{"formula": "orthorhombic perovskite NdGaO3", "xc": "r2SCAN", "formation energy [eV/atom]": -2.9}
{"formula": "pyrite-type PbO2", "xc": "r2SCAN", "formation energy [eV/atom]": -0.9, "experiment": "PbO2 (P42/mnm): formation enthalpy = -66.3 kcal/mol (298 K)"}
{"formula": "InSiS3", "sg": "P-31m, No. 162", "xc": "r2SCAN+rVV10", "formation energy [eV/atom]": -0.7}
{"formula": "Ho2O2(SO4)", "sg": "C2/c", "xc": "r2SCAN+rVV10", "formation energy [eV/atom]": -3.1}
{"formula": "Bi2TeS2", "sg": "R-3m", "xc": "HSE06+D3", "formation energy [eV/atom]": -0.3}
{"formula": "ordered Sn0.5Ge0.5O2", "sg": "I41md, No. 109", "xc": "r2SCAN", "formation energy [eV/atom]": -1.8}
{"formula": "RbNi4Sb2", "sg": "R-3m, No. 166", "xc": "r2SCAN", "formation energy [eV/atom]": -0.2}
{"formula": "ZnGa4Sb4Te", "sg": "R3m, No. 160", "xc": "r2SCAN+rVV10", "formation energy [eV/atom]": -0.3}
{"formula": "Er4Ni3Si", "sg": "Pmm2", "xc": "r2SCAN", "formation energy [eV/atom]": -0.6}
{"formula": "K2Al2Sb2O7", "sg": "P-3m1, No. 164", "xc": "HSE06", "formation energy [eV/atom]": -2.2}
{"formula": "NbS2Cl2", "sg": "C2/m", "xc": "r2SCAN+rVV10", "formation energy [eV/atom]": -1.3}
{"formula": "Ti3Tl", "sg": "I4/mmm", "xc": "r2SCAN", "formation energy [eV/atom]": -0.1}
{"formula": "Tl2Te3", "sg": "C2/c, No. 15", "xc": "HSE06", "formation energy [eV/atom]": -0.2, "experiment": "formation enthalpy = -90.2 kJ/mol, or -0.187 eV per atom (at 298 K, by electromotive force measurements)"}
{"formula": "Hf2S", "sg": "Pnnm, No. 58", "xc": "r2SCAN", "formation energy [eV/atom]": -1.1}
{"formula": "Sc4In2O9", "sg": "P-3c1, No. 165", "xc": "r2SCANh", "formation energy [eV/atom]": -3.2}
{"formula": "BaOsSi", "sg": "P4/nmm, No. 129", "xc": "r2SCAN", "formation energy [eV/atom]": -0.5}